When TaNbSi (I4/mmm) is calculated with HSE03, the DOS within ~0.4 eV of E_F is 0.427 states/eV per atom.
When Sr2As2O2TeSe2 (C2/m) is calculated with PBEsol (remark: doubtful), the effective mass of electrons is 0.25 m₀.
When CGe7 (Pmm2) is calculated with optB88-vdW, the V/N is 21.1 A^3/atom.
In the lab, SnS2 (P-3m1) shows a thermal conductivity of 3.45 W/(m K) (nanostructure, 16 nm, in the basal plane, 295 K, microfabricated thermoelectric measurement platform). When 2H-SnS2 is calculated with r²SCAN+D3(BJ), the lowest q = 0 optical phonon frequency ν_opt (minus sign if imaginary) is 209.0 1/cm, the direction-averaged lattice contribution to the thermal conductivity at 300 K is 11.58 W/m-K, the κ_L perpendicular to c at 300 K is 16.13 W/m-K, the κ_L,c(300 K) is 2.490 W/m-K and the average lattice thermal conductivity of the isotopically pure crystal at 300 K is 11.84 W/m-K.
When InMnGaF6 (P312) is calculated with PBEsol (remark: without LO-TO splitting), the highest phonon wavenumber at q = 0 (without LO–TO splitting) is 485 1/cm.
When Pb2ZnPdLa (I-4m2) is calculated with r²SCAN, the formation energy from the elements is -0.45 eV per atom.
We ran LDA on Ba2SrNBi (P4/mmm) and found that its formation energy from the elements is -1.14 eV per atom.
We ran LDA on CrVB4 (Pmmm) (remark: doubtful) and found that its V/N is 7.4 A^3/atom.
When GaCa2IO6 (R3) is calculated with PBEsol, the elastic stiffness c33 is 56.60 GPa, the elastic stiffness c44 is 29.88 GPa, the ν_VRH is 0.270, the longitudinal acoustic velocity (polycrystalline average) is 4.843 km s⁻¹, the isotropic aggregate V_S is 2.718 km s⁻¹ and the θ_D from the mean sound velocity is 369.0 K.
When scheelite-type WSrO4 is calculated with HSE06, the V/N is 14.9 A^3/atom.
When YLaSe4 (C2/m) is calculated with HISS, the V/N is 28.3 A^3/atom.
We ran rev-vdW-DF2 on TiLaSi (P4/nmm) (remark: doubtful: it includes the strain energy of another functional's geometry) and found that its formation energy from the elements is -0.57 eV per atom.
We ran r²SCAN+D4 on MgK2H3F (Immm) and found that its directional harmonic mean hole mass ⟨1/m_h*⟩⁻¹ is 1.752 m₀.
When Al3Ga2Zr (P-4m2) is calculated with HSE06, the DOS within ~0.4 eV of E_F is 0.306 states/eV per atom and the highest zone-center phonon frequency of the computed cell is 329.2 1/cm.
When Al4NiPt2Cu (Cmmm) is calculated with PBEsol, the V/N is 13.3 A^3/atom.
We ran PBEsol on Pb2NH (P-3m1) and found that its V/N is 16.9 A^3/atom.
When TiSi4C5 (I-4) (+1.2% biaxial strain in the (001) plane) is calculated with r²SCANh, the calculated direct band gap is 2.875 eV.
When BaLa2Pt3Sn3 (R32) is calculated with PET-MAD-S 1.6 (machine-learned potential) (remark: doubtful: the cell and its end members may not have kept one structure), the mixing enthalpy with respect to P-6m2 BaPtSn and P-6m2 LaPtSn is 35.65 meV per atom.
We ran EAM (force field) on B2 CuPd (Pm-3m) (remark: without LO-TO splitting) and found that its highest phonon wavenumber at q = 0 (without LO–TO splitting) is 205 1/cm.
Experiment gives GeSe (Pnma) a volume of 22.57 Å³/atom (diffraction). When rock salt GeSe is calculated with r²SCAN, the V/N is 22.2 A^3/atom.
We ran HSE06 on SnZnLiNaSe4 (Pc) and found that its effective mass of electrons is 0.28 m₀.
We ran AM05 on SrIn5 (P6/mmm) (remark: doubtful: it includes the strain energy of another functional's geometry) and found that its formation energy from the elements is -0.24 eV per atom.
We ran r²SCAN+rVV10 on Cr2LaSi2C (P4/mmm) and found that its V/N is 14.4 A^3/atom.
When WH (P63/mmc) (-4.5% biaxial strain in the (0001) plane) is calculated with r²SCAN (remark: without LO-TO splitting), the highest phonon wavenumber at q = 0 (without LO–TO splitting) is 1135 1/cm.